Relaxed structures from a DFT study of Si on O's site in BeO (P63mc)

They can include metastable forms and reference structures, such as a clean host or a free molecule. Learned potentials proposed many of the starting structures, and made any amorphous part.

A periodic cell (Be52O51Si, net moment 2 μB), relaxed in DD-RSH-CAM:
104
Lattice="6.7271 6.991 0 -2.6908 9.3213 0 4.0363 2.3303 8.741" pbc="T T T"
Be 2.708 10.873 0.006
Be 1.337 13.194 0.001
Be 4.033 13.218 0.005
Si 6.731 8.545 1.565
O 4.019 3.855 1.656
O 1.364 3.951 1.665
O 0.009 6.209 1.652
O 2.69 6.224 1.652
O 5.316 6.164 1.665
O -1.292 8.49 1.663
O 1.337 8.537 1.652
O 3.962 8.529 1.661
O 0.083 10.841 1.664
O 2.727 10.874 1.657
O 5.367 10.962 1.664
O 4.02 13.236 1.656
Be 2.677 3.087 2.195
Be 4 5.384 2.184
Be 1.369 5.476 2.184
Be 0.025 7.722 2.189
Be 2.644 7.77 2.186
Be 1.417 10.091 2.183
Be 4.065 10.097 2.197
Be 2.692 12.428 2.182
Be 5.354 12.488 2.186
Be 4.024 14.781 2.193
Be 5.092 7.614 2.368
Be -1.041 9.919 2.355
Be 6.717 10.427 2.374
O 2.685 3.095 3.848
O 4.021 5.42 3.839
O 1.349 5.454 3.835
O 0.008 7.755 3.848
O 2.675 7.772 3.841
O 1.368 10.087 3.831
O 4.051 10.096 3.848
O 2.693 12.426 3.833
O 5.379 12.45 3.839
O 4.036 14.77 3.84
O 5.29 7.72 3.942
O 8.153 7.712 3.928
O 6.722 10.203 3.946
Be 6.721 8.549 4.288
Be 1.36 3.917 4.408
Be 4.033 3.874 4.361
Be 2.681 6.224 4.365
Be 5.374 6.186 4.405
Be 1.343 8.54 4.384
Be 4.002 8.552 4.425
Be 0.035 10.866 4.403
Be 2.701 10.863 4.356
Be 5.359 10.908 4.425
Be 4.042 13.218 4.357
Be 6.731 13.206 4.384
Be 5.391 15.502 4.423
O 4.04 3.88 6.007
O 2.677 6.234 5.994
O 5.401 6.208 6.016
O 1.339 8.545 6.031
O 6.73 8.548 6.004
O 9.429 8.528 6.014
O 4.023 8.551 6.049
O 2.694 10.851 5.985
O 5.364 10.887 6.049
O 8.071 10.896 6.017
O 4.059 13.212 5.987
O 6.733 13.205 6.031
O 5.382 15.515 6.051
Be 2.657 3.084 6.49
Be 4.034 5.483 6.484
Be 5.392 7.773 6.545
Be 8.065 7.763 6.547
Be 6.724 10.095 6.545
Be 2.741 12.399 6.465
Be 2.683 7.774 6.568
Be 1.349 10.097 6.557
Be 4.031 10.098 6.571
Be 5.389 12.434 6.567
Be 8.079 12.435 6.561
Be 4.036 14.747 6.565
Be 6.73 14.755 6.574
O 2.775 12.379 8.046
O 4.034 5.514 8.066
O 9.354 10.056 8.071
O 6.719 5.422 8.216
O 2.683 7.781 8.211
O 5.387 7.772 8.2
O 8.063 7.752 8.203
O 4.041 10.091 8.209
O 6.721 10.095 8.198
O 5.403 12.43 8.211
O 8.087 12.428 8.213
O 6.731 14.757 8.22
O 8.073 17.099 8.211
Be 4.061 3.869 8.321
Be 5.366 6.213 8.721
Be 4.04 8.544 8.731
Be 6.726 8.543 8.728
Be 9.403 8.554 8.722
Be 2.702 10.885 8.72
Be 5.386 10.871 8.731
Be 8.079 10.86 8.718
Be 4.037 13.184 8.722
Be 9.434 13.212 8.725

A periodic cell (Be52O51Si, charge -1, net moment 1 μB), relaxed in DD-RSH-CAM with forces of up to 0.10 eV/Å left:
104
Lattice="6.7271 6.991 0 -2.6908 9.3213 0 4.0363 2.3303 8.741" pbc="T T T"
Be 0.006 6.213 0.002
Be 1.353 8.541 0.001
Be 2.706 10.873 0.013
Be 1.335 13.196 0.01
Be 4.032 13.224 0.012
Si 6.752 8.554 1.585
O 1.359 3.947 1.661
O 4.014 3.853 1.662
O 0.018 6.2 1.662
O 2.685 6.219 1.662
O 5.306 6.162 1.661
O -1.258 8.412 1.658
O 1.338 8.532 1.661
O 3.934 8.533 1.66
O 0.099 10.836 1.659
O 2.717 10.876 1.66
O 5.31 11.037 1.656
O 4.003 13.252 1.66
Be 2.663 3.07 2.194
Be 3.997 5.384 2.187
Be 1.365 5.457 2.19
Be 0.038 7.708 2.202
Be 2.638 7.766 2.192
Be 1.404 10.09 2.191
Be 4.067 10.106 2.192
Be 2.686 12.43 2.186
Be 5.342 12.516 2.195
Be 4.032 14.799 2.191
Be 5.078 7.624 2.324
Be -1.103 9.885 2.305
Be 6.639 10.414 2.31
O 2.681 3.09 3.847
O 4.022 5.418 3.844
O 1.355 5.454 3.845
Be 6.747 8.553 3.762
O 1.38 10.087 3.843
O 4.055 10.1 3.848
O 2.695 12.428 3.836
O 4.038 14.777 3.843
O 0.02 7.746 3.865
O 5.284 7.719 3.902
O 8.189 7.69 3.927
O 2.678 7.773 3.85
O 6.719 10.231 3.921
O 5.374 12.465 3.852
Be 1.348 3.907 4.403
Be 4.027 3.872 4.359
Be 2.683 6.224 4.369
Be 5.384 6.203 4.401
Be 1.347 8.541 4.39
Be 4.021 8.555 4.42
Be 0.029 10.855 4.405
Be 2.707 10.863 4.361
Be 5.371 10.905 4.425
Be 4.041 13.228 4.364
Be 6.735 13.205 4.391
Be 5.398 15.512 4.43
O 4.04 3.883 6
O 2.679 6.237 5.998
O 5.403 6.214 6.012
O 1.342 8.548 6.039
O 9.435 8.531 6.023
O 4.029 8.552 6.046
O 2.699 10.854 5.992
O 8.073 10.896 6.021
O 4.058 13.216 5.994
O 6.736 13.204 6.041
O 6.735 8.549 6.142
O 5.367 10.89 6.052
O 5.386 15.513 6.061
Be 2.657 3.085 6.497
Be 4.04 5.487 6.485
Be 2.736 12.404 6.476
Be 2.691 7.779 6.57
Be 5.421 7.79 6.554
Be 8.044 7.779 6.556
Be 1.349 10.104 6.563
Be 4.04 10.097 6.571
Be 6.727 10.067 6.554
Be 5.39 12.431 6.571
Be 8.081 12.43 6.565
Be 4.036 14.755 6.568
Be 6.729 14.758 6.581
O 4.033 5.521 8.061
O 9.355 10.061 8.083
O 2.772 12.383 8.052
O 6.717 5.424 8.22
O 8.074 7.746 8.23
O 2.682 7.79 8.21
O 5.376 7.768 8.224
O 4.048 10.091 8.208
O 6.723 10.109 8.224
O 5.403 12.43 8.213
O 8.087 12.432 8.217
O 6.732 14.757 8.226
O 8.075 17.103 8.216
Be 4.046 3.887 8.353
Be 5.36 6.214 8.733
Be 6.725 8.544 8.725
Be 9.404 8.554 8.731
Be 2.705 10.884 8.739
Be 8.077 10.867 8.732
Be 4.033 13.184 8.737
Be 9.431 13.218 8.739

A periodic cell (Be52O51Si, charge -2), relaxed in DD-RSH-CAM:
104
Lattice="6.7271 6.991 0 -2.6908 9.3213 0 4.0363 2.3303 8.741" pbc="T T T"
Be 1.318 3.877 0.012
Be 0.004 6.218 0.007
Be 5.364 6.23 0.013
Be 1.353 8.542 0.007
Be 4.05 8.531 0.011
Be -1.341 8.569 0.01
Be -0.015 10.854 0.013
Be 2.711 10.869 0.02
Be 5.406 10.876 0.011
Be 1.33 13.194 0.021
Be 4.034 13.226 0.02
Si 6.732 8.547 1.587
O 4.01 3.836 1.666
O 1.402 4.018 1.661
O 5.268 6.098 1.66
O 0.016 6.217 1.665
O 2.683 6.234 1.663
O -1.256 8.428 1.656
O 1.335 8.53 1.665
O 3.895 8.532 1.66
O 0.161 10.829 1.657
O 2.744 10.875 1.661
O 5.339 11.038 1.655
O 4.011 13.252 1.662
Be 2.639 3.054 2.186
Be 3.983 5.37 2.189
Be 1.37 5.487 2.193
Be 0.029 7.725 2.203
Be 2.642 7.768 2.196
Be 1.433 10.085 2.192
Be 4.108 10.081 2.187
Be 2.692 12.428 2.182
Be 5.35 12.51 2.195
Be 4.019 14.829 2.185
Be 5.132 7.626 2.28
Be -1.094 9.95 2.284
Be 6.726 10.39 2.282
Be 6.727 8.546 3.651
O 2.677 3.085 3.85
O 1.389 10.085 3.847
O 2.696 12.426 3.837
O 4.033 14.778 3.845
O 4.008 5.407 3.851
O 1.351 5.464 3.852
O 0.015 7.748 3.87
O 5.258 7.702 3.919
O 8.193 7.687 3.921
O 2.666 7.772 3.859
O 4.061 10.097 3.851
O 6.721 10.241 3.92
O 5.373 12.469 3.854
Be 1.34 3.904 4.398
Be 4.021 3.867 4.355
Be 2.68 6.226 4.372
Be 5.374 6.209 4.396
Be 1.344 8.542 4.392
Be 4.025 8.543 4.415
Be 0.02 10.851 4.399
Be 2.714 10.859 4.358
Be 5.38 10.899 4.415
Be 4.04 13.232 4.359
Be 6.732 13.207 4.392
Be 5.391 15.523 4.421
O 4.038 3.878 5.993
O 2.676 6.238 6
O 5.401 6.21 6.015
O 1.338 8.548 6.045
O 9.433 8.525 6.018
O 2.697 10.852 5.99
O 8.069 10.899 6.016
O 4.057 13.216 5.992
O 6.733 13.206 6.045
O 4.023 8.554 6.053
O 5.365 10.89 6.052
O 5.382 15.511 6.062
O 6.732 8.549 6.175
Be 2.65 3.081 6.49
Be 4.039 5.484 6.484
Be 2.732 12.404 6.474
Be 2.69 7.779 6.576
Be 5.418 7.789 6.559
Be 8.039 7.778 6.564
Be 1.345 10.105 6.567
Be 4.039 10.098 6.573
Be 6.726 10.066 6.56
Be 5.387 12.429 6.574
Be 8.081 12.428 6.57
Be 4.032 14.754 6.572
Be 6.724 14.759 6.585
O 4.029 5.524 8.049
O 2.772 12.38 8.041
O 9.337 10.05 8.056
O 6.715 5.422 8.221
O 8.069 7.739 8.233
O 2.681 7.792 8.213
O 5.368 7.769 8.226
O 4.045 10.094 8.209
O 6.718 10.112 8.226
O 5.405 12.43 8.212
O 8.09 12.432 8.217
O 6.731 14.756 8.23
O 8.073 17.102 8.217
Be 4.034 3.881 8.373
Be 6.721 8.545 8.726

A periodic cell (Be52O51Si, charge +1, net moment 1 μB), relaxed in DD-RSH-CAM with forces of up to 0.17 eV/Å left:
104
Lattice="6.7271 6.991 0 -2.6908 9.3213 0 4.0363 2.3303 8.741" pbc="T T T"
Be 2.704 10.876 0.004
Be 4.03 13.215 0.004
Si 6.728 8.543 1.553
O 4.023 3.859 1.656
O 1.37 3.951 1.662
O 0.009 6.209 1.654
O 2.695 6.223 1.657
O 5.328 6.161 1.66
O -1.298 8.486 1.66
O 1.34 8.537 1.654
O 3.97 8.536 1.657
O 0.079 10.848 1.663
O 2.717 10.877 1.658
O 5.361 10.957 1.659
O 4.019 13.228 1.658
Be 2.693 3.092 2.202
Be 4 5.376 2.191
Be 1.371 5.485 2.189
Be 0.028 7.72 2.19
Be 2.639 7.771 2.189
Be 1.415 10.091 2.188
Be 4.045 10.11 2.2
Be 2.69 12.428 2.191
Be 5.351 12.491 2.188
Be 4.03 14.759 2.199
Be 5.045 7.578 2.341
Be -1.02 9.902 2.333
Be 6.72 10.48 2.333
O 1.35 5.449 3.837
O 4.028 5.422 3.849
O 0.008 7.759 3.844
O 2.683 7.77 3.839
O 1.365 10.09 3.836
O 4.051 10.094 3.843
O 2.692 12.427 3.846
O 5.381 12.445 3.839
O 4.037 14.768 3.841
O 2.688 3.098 3.854
O 5.331 7.74 3.892
O 8.123 7.732 3.895
O 6.724 10.158 3.893
Be 1.36 3.909 4.397
Be 4.037 3.873 4.369
Be 2.683 6.224 4.372
Be 5.384 6.19 4.4
Be 1.344 8.541 4.386
Be 6.728 8.546 4.372
Be 4.01 8.554 4.414
Be 0.032 10.867 4.397
Be 2.702 10.864 4.365
Be 5.359 10.901 4.411
Be 4.042 13.215 4.366
Be 6.731 13.207 4.386
Be 5.39 15.502 4.415
O 2.684 6.231 6.006
O 5.396 6.215 6.015
O 1.34 8.548 6.032
O 4.032 8.547 6.038
O 6.731 8.547 6.014
O 9.42 8.53 6.015
O 2.696 10.857 6.002
O 5.374 10.882 6.036
O 8.067 10.885 6.015
O 4.054 13.208 6.002
O 6.735 13.204 6.032
O 5.38 15.52 6.042
O 4.037 3.881 6.051
Be 2.641 3.076 6.494
Be 4.035 5.499 6.492
Be 2.751 12.393 6.484
Be 2.683 7.781 6.561
Be 5.386 7.773 6.554
Be 8.069 7.754 6.558
Be 1.348 10.095 6.557
Be 4.039 10.094 6.562
Be 6.72 10.1 6.553
Be 5.394 12.432 6.562
Be 8.076 12.435 6.556
Be 4.039 14.749 6.565
Be 6.729 14.755 6.57
O 4.034 5.494 8.111
O 9.369 10.068 8.116
O 2.745 12.396 8.105
Be 4.043 3.883 8.179
O 6.717 5.422 8.218
O 2.684 7.782 8.206
O 5.385 7.774 8.203
O 8.062 7.754 8.209
O 4.042 10.092 8.202
O 6.722 10.094 8.201
O 5.401 12.426 8.21
O 8.087 12.429 8.211
O 6.731 14.756 8.217
O 8.074 17.099 8.213
Be 5.385 6.227 8.722
Be 4.038 8.546 8.733
Be 6.725 8.544 8.734
Be 9.401 8.528 8.72
Be 2.706 10.86 8.722
Be 5.382 10.871 8.733
Be 8.056 10.874 8.719
Be 4.058 13.191 8.726
Be 9.415 13.231 8.723
Be 5.377 15.52 8.74

A periodic cell (Be52O51Si, charge +4), relaxed in DD-RSH-CAM with forces of up to 0.23 eV/Å left:
104
Lattice="6.7271 6.991 0 -2.6908 9.3213 0 4.0363 2.3303 8.741" pbc="T T T"
Be 5.347 6.12 0.045
Be -0.02 6.209 0.027
Be 2.668 6.216 0.033
Be -1.352 8.471 0.033
Be 1.316 8.526 0.03
Be 3.931 8.562 0.043
Be 2.677 10.872 0.034
Be 5.313 10.906 0.036
Be 1.362 13.207 0.034
Be 4.024 13.184 0.025
Be 1.358 3.955 0.109
Be 0.068 10.85 0.108
Si -0.115 1.488 0.437
O 1.34 3.888 1.714
O 4.013 3.869 1.714
O -0.013 6.204 1.676
O 2.683 6.212 1.698
O 5.349 6.192 1.703
O -1.351 8.538 1.679
O 1.323 8.538 1.675
O 4.014 8.535 1.678
O 0.002 10.873 1.709
O 2.689 10.87 1.699
O 5.376 10.876 1.684
O 4.014 13.201 1.694
Be 2.669 3.093 2.248
Be 3.995 5.427 2.187
Be 1.334 5.474 2.225
Be 0.013 7.73 2.219
Be 2.645 7.777 2.213
Be 1.371 10.071 2.225
Be 4.031 10.088 2.225
Be 2.695 12.406 2.174
Be 5.365 12.454 2.213
Be 4.034 14.748 2.21
Be 5.208 7.68 2.286
Be -1.141 9.963 2.32
Be 6.709 10.344 2.33
O 2.671 7.784 3.849
O 5.386 7.766 3.848
O 2.681 3.106 3.884
O 1.31 5.434 3.857
O -0.005 7.757 3.86
O 8.079 7.77 3.863
O 1.324 10.079 3.856
O 4.047 10.07 3.851
O 6.724 10.105 3.872
O 5.374 12.42 3.86
O 4.059 14.768 3.85
O 4.025 5.443 3.988
O 2.687 12.411 3.992
Be 3.997 3.861 4.232
Be 5.468 6.247 4.346
Be 2.557 6.285 4.345
Be 2.688 10.726 4.343
Be 4.109 13.247 4.335
Be 1.336 3.897 4.432
Be 1.32 8.537 4.41
Be 4.022 8.538 4.411
Be 6.731 8.554 4.403
Be 0.007 10.871 4.427
Be 5.359 10.872 4.425
Be 6.704 13.203 4.414
Be 5.418 15.535 4.4
Be 3.969 5.517 5.804
Be 2.728 12.332 5.797
O 2.636 6.241 5.988
O 5.387 6.185 6.027
O 4.036 8.526 6.047
O 6.717 8.536 6.045
O 2.686 10.815 5.989
O 4.011 13.224 6.036
O 5.406 15.552 6.04
O 4.114 3.929 6.117
O 1.336 8.546 6.059
O 9.424 8.572 6.072
O 5.371 10.878 6.056
O 8.087 10.874 6.071
O 6.706 13.198 6.063
Be 4.124 14.808 6.499
Be 2.672 3.105 6.584
Be 2.68 7.779 6.58
Be 5.368 7.782 6.596
Be 8.065 7.782 6.581
Be 1.333 10.084 6.586
Be 4.041 10.082 6.579
Be 6.711 10.088 6.586
Be 5.386 12.411 6.604
Be 8.052 12.429 6.586
Be 6.741 14.75 6.588
Be 5.114 4.5 7.38
O 6.608 5.369 8.176
O 2.681 7.743 8.234
O 8.047 7.743 8.246
O 5.363 7.751 8.245
O 4.005 10.098 8.227
O 6.703 10.087 8.238
O 8.063 12.422 8.246
O 9.409 10.088 8.297
O 5.359 12.42 8.253
O 6.697 14.751 8.251
O 8.061 17.083 8.252
O 4.081 5.312 8.38
O 2.605 12.529 8.379
